Simulation summary

Calculations on neutral antisite Al on the La sublattice (AlLa) in LaTiAlGe2 (space group No. 119) (25-atom cell, chemical potentials of the pure elements) with vdW-DF3-opt2 (remark: doubtful: it includes the strain energy of another functional's geometry) yield a defect formation enthalpy ΔH_f of 3.52 eV.

Calculations on the (0 0 1) surface of K2NbCl2Br4 (space group No. 12) (17.7 Å thick layer) with DFT-r2SCAN (remark: doubtful: the cell may not be fully relaxed) yield a surface formation energy of 0.09 J m⁻².

With mBEEF, we obtain for the (110) surface of HfTiTaPd (space group P4mm) (11.4 Å film) (remark: doubtful: it includes the strain energy of another functional's geometry) a surface formation energy of 2.02 J m⁻².

Calculations on a 2D slab of SiP with vdW-DF3-opt1 yield a CBM depth below vacuum of 4.60 eV.

Calculations on Ge4SeTe3 (space group No. 13) with DFT-r2SCAN yield an E_f of -0.04 eV atom⁻¹.

With DFT-r2SCAN, we obtain for the (1 0 0) surface of Ti2Ru (space group No. 139) (6.1 Å thick layer) a N(E) within ~0.2 eV of E_F of 1.134 states/eV per atom.

With DFT-PBEsol, we obtain for the (10-10) surface of MgAu4Zn2Al (space group R-3m) (6.5 Å film) a N(E) within ~0.2 eV of E_F of 0.375 states/eV per atom.

With r2SCAN-L, we obtain for Ag3GeS4 (space group No. 121) a N(E) within ~0.4 eV of E_F of 0.554 states/eV per atom.

Calculations on Lu incorporated on the Ir sublattice (LuIr) in IrSn (space group No. 164) (1/18 substitution) with DFT-HSE06 yield a N(E) within ~0.4 eV of E_F of 0.326 states/eV per atom.

Calculations on the (0 1 0) surface of Cr5MnRh6 (space group No. 65) (11.3 Å thick layer) with SevenNet-l3i5 (machine-learned potential) (remark: not the ground state) yield a surface formation energy of 1.94 J m⁻².

Calculations on As incorporated on the Ni sublattice (AsNi) in δ-Al3Ni2 (1/18 substitution) with DFT-r2SCAN yield a substitution energy E_sub of 2.33 eV.

Calculations on the (110) surface of MgScHfFe (space group P4mm) (10.8 Å film) with DFT (LDA) yield a work function φ of 3.88 eV.

With DFT-r2SCAN, we obtain for Si incorporated on the Ge sublattice (SiGe) in Fe2Pt5Ge (space group No. 55) (1/4 substitution) a N(E) within ~0.4 eV of E_F of 0.720 states/eV per atom, a net μ_spin per cell of 0.000 Bohr magnetons and a largest on-site spin moment of 3.350 Bohr magnetons.

With r2SCAN+rVV10, we obtain for LiCrGe2O6 (space group C2/c) a mean atomic volume of 11.0 Å^3/atom. Experiment gives LiCrGe2O6 (P21/c) a volume of 10.79 Å³/atom (295 K, diffraction).

With DFT-r2SCAN, we obtain for Nb substituting for Al in rhombohedral LaAlO3 (space group R-3c) (1 in 8) (remark: doubtful) a largest on-site spin moment of 0.920 Bohr magnetons.

With DFT-HSE06, we obtain for the (0001) surface of Mg3Au2Ag2 (space group No. 166) (13.4 Å thick layer) (remark: doubtful: it includes the strain energy of another functional's geometry) a surface formation energy of 0.89 J m⁻².

Calculations on V substituting for Mn in MnPdTe (space group R3m) (1 in 8) with DFT-PBEsol yield a N(E) within ~0.4 eV of E_F of 0.401 states/eV per atom, a spin polarization P close to the Fermi level of -53.04 %, a net μ_spin per cell of 1.819 Bohr magnetons and a largest on-site spin moment of 4.191 Bohr magnetons.

Calculations on Au incorporated on the Ta sublattice (AuTa) (site 1 of 3) in Ta5Si3 (space group No. 69) (1/20 substitution) with HSEsol yield a N(E) within ~0.4 eV of E_F of 0.314 states/eV per atom.

Calculations on a neutral interstitial Cu atom (Cu_i) in Cs2PdSeTe (space group No. 44) (35-atom cell, chemical potentials of the pure elements) with PET-OMAD-S (machine-learned potential) yield a defect formation enthalpy ΔH_f of 1.43 eV.

Calculations on CoPd5HfGe4 (space group Amm2) with DFT-HSE06 (remark: doubtful: the cell and its end members may not have kept one structure) yield an energy of mixing ΔE_mix (reference states: Co6HfGe4 and Pd6HfGe4, both in space group P-6m2) of 24.30 meV/atom.

With DFT-r2SCAN, we obtain for cubic GaAs an a-axis length of 5.668 Å. Experiment gives it a = 5.654 Å (zincblende).

With r2SCAN+D3(BJ), we obtain for Sb incorporated on the Te sublattice (SbTe) (site 1 of 3) in In4SSe2Te3 (space group No. 8) (1/9 substitution) a N(E) within ~0.4 eV of E_F of 0.255 states/eV per atom.

Calculations on the (10-10) surface of In2AlAs3 (space group P63mc) (10.9 Å film) with DFT-PBEsol yield a surface formation energy of 0.51 J m⁻².

With DFT-HSE06, we obtain for a neutral Ru-site vacancy (VRu) (site 1 of 3) in Ru5AuGa6 (space group No. 71) (supercell size: 24 atoms) a N(E) within ~0.4 eV of E_F of 0.274 states/eV per atom.